First-principles data

Ge2SiC (R3m) | DFT-PBE | unit cell dimension a: 3.503 angstrom | length of lattice vector c: 18.43 angstrom | crystal density: 4.713 g/cc | mean distance to the closest neighbouring atom: 2.128 angstrom | shortest bond length from C to its first coordination sphere: 2.041 angstrom | maximum first-shell C–neighbour separation r_max: 2.087 angstrom
Er2CH2 (I-4m2) | DFT-PBEsol | volume: 20 A^3/atom
A15 vanadium-gallium, +1.5% uniaxial strain along [001] | DFT-PBE | volume: 14 A^3/atom
NiAs-type titanium monosulfide | DFT-PBE | crystal density: 4.461 g/cc | mean distance to the closest neighbouring atom: 2.481 angstrom | unit cell dimension a: 3.259 angstrom | length of lattice vector c: 6.470 angstrom | mean distance between the sulfur site and the 6 closest atoms: 2.481 angstrom [observed: density 4.46 g/cm³ (hexagonal, theoretical density), a = 3.31 Å (NiAs type)]
ordered W0.5Mo0.5Co3 (P-6m2), at 5 GPa | DFT-PBEsol | DOS within ~0.2 eV of EF: 0.820 states/eV per atom | spin polarization near the Fermi level: -3.36 % | largest local spin magnetic moment μ_spin: 0.296 Bohr magnetons
KSbS2 (C2/c) | DFT-r2SCAN | unit cell dimension a: 8.861 angstrom | lattice parameter b: 9.200 angstrom | length of lattice vector c: 6.904 angstrom | crystal density: 3.129 g/cc | mean distance to the closest neighbouring atom: 2.635 angstrom | lattice angle β of the conventional cell: 121.9 degrees [observed: a = 8.75, b = 8.98, c = 6.84 Å (on the paper's own axes), density 3.19 g/cm³ (direct density measurement)]
Lu3Sc5Se (P-62m) | PET-OMat-S (machine-learned potential) (remark: without LO-TO splitting) | top zone-centre optical mode: 211 cm⁻¹
AgTlSe2 (I-42d) | vdW-DF-cx | calculated VBM–CBM gap: 0.0 eV [observed: AgTlSe2 (phase not stated): band gap 0.72 eV]
CdVSb2 (R3m) | DFT-PBEsol | crystal density: 6.433 g/cc | mean distance to the closest neighbouring atom: 2.692 angstrom | unit cell dimension a: 4.433 angstrom | length of lattice vector c: 18.51 angstrom | mean distance between the vanadium site and the 7 closest atoms: 2.971 angstrom
MnFeCo6 (P4/mmm) | DFT-PBE | total magnetic moment per atom: 1.7 μB/atom
BaSb2 (P21/m), +1.5% uniaxial strain along [010] | DFT-PBE (remark: doubtful) | DOS within ~0.2 eV of EF: 0.146 states/eV per atom
ordered Si0.5Ge0.25Sn0.25 (P-6m2), +2.4% biaxial strain in the (0001) plane | PET-MAD-S 1.6 (machine-learned potential) | E_strain: 12.03 meV/atom | mean in-plane stress (negative in compression): 3.190 GPa
cubic chromium nitride | DFT-PBEsol (remark: not the ground state) | total magnetic moment per atom: 0.9 μB/atom
Al2Ga2SiO8 (C2/m) | MACE-MPA-0 (machine-learned potential) (remark: without LO-TO splitting) | top zone-centre optical mode: 829 cm⁻¹
YAlN2 (P3m1) | PET-OMat-S+D3(BJ) (machine-learned potential) | elastic modulus C44: 21.86 GPa | Poisson's ratio from the Hill-averaged bulk and shear moduli: 0.368 | longitudinal sound velocity vl (polycrystalline): 6.636 km s⁻¹ | vt (polycrystal): 3.034 km s⁻¹ | Debye temperature ΘD from the average sound velocity: 422.2 K
InH2F (P4/mmm), -0.75% uniaxial strain along [001] | DFT-PBEsol | volume: 15 A^3/atom